Task: estimate the r2SCAN result for Co₅Ga₆ in #71.
Answer: elongation of the equilibrium shape 1.05, flatness of the equilibrium shape 1.03, mean surface energy of the equilibrium shape 1.587 J/m², formation energy of a 5 nm particle -0.026 eV per atom and sphericity of the equilibrium shape 0.95

Q: What does r2SCAN+rVV10 give for zinc-blende InSb (non-spin-polarized)?
A: The volume is 34.6 Å³ per atom.
As measured, InSb (F-43m) has a volume of 33.98 Å³/atom (diffraction).

Q: What does r2SCAN give for the Sr₂NiTeO₆ (011) surface in #2?
A: The ionization potential is 5.00 eV.

Q: What does r2SCAN give for an isolated Sc impurity in Ti₄CN₃ in #221?
A: The heat of solution of Sc is -2.59 eV, the heat of solution of Sc at saturation is 0.00 eV and the change of volume by one atom of Sc is 3.2 Å³.

Task: estimate the r2SCAN, of the electrons alone, at long wavelengths result for AsO₂ in #62.
Answer: birefringence 0.425 and refractive index 1.937

Task: estimate the r2SCAN+D4 result for ZrH₂As₂O₆ in #164.
Answer: net magnetic moment 0.00 μB per atom

Task: estimate the r2SCAN result for Y₃InO₆ in #148.
Answer: binding energy of a hydrogen-like donor 64.1 meV, orbital radius of a hydrogen-like donor 9.7 Å and static permittivity that screens a point charge 11.6

Task: estimate the the study of adsorption in BEEF-vdW (on RPBE's structures) result for the HfTi₂Ge (110) surface in #86 (slab: large).
Answer: spread of the adsorption energy of H over BEEF-vdW's ensemble 0.10 eV

Q: What does r2SCAN+rVV10 give for GeNbSe₆ in #12?
A: The barrier to sliding is 4.73 meV/Å² and the barrier to sliding, at the harder gap if there are two is 4.73 meV/Å².

Task: estimate the DD-r2SCANH with spin-orbit coupling result for beta-Y₂Si₂O₇ in #12.
Answer: excess of the least direct gap over the band gap by DD-r2SCANH 0.00 eV

Q: What does PBEsol give for ZrCo2 in Fd-3m?
A: The formation energy is -0.37 eV per atom.
When it is measured, the formation enthalpy is -107 kJ/mol (298 K, direct synthesis calorimetry).

Task: estimate the HSE06 result for BiSc7In24S48 in R3.
Answer: formation energy -0.94 eV per atom

Q: What does r2SCAN+U ΔSCF, scaled to measurement give for K2NiF4-type Ca2SiO4 in I4/mmm?
A: The estimated energy of Ce³⁺'s lowest 4f-5d absorption is 3.44 eV.

Task: estimate the optB86b-vdW result for Ta₂MoS₆ in #8.
Answer: formation energy -1.06 eV per atom

Task: estimate the r2SCAN result for Mg₂Pt₂Ga in #71.
Answer: volume 17.3 Å³ per atom

Q: What does r2SCAN give for the Cu₂AlBS₄ (101) surface in #82?
A: The surface energy is 0.48 J/m².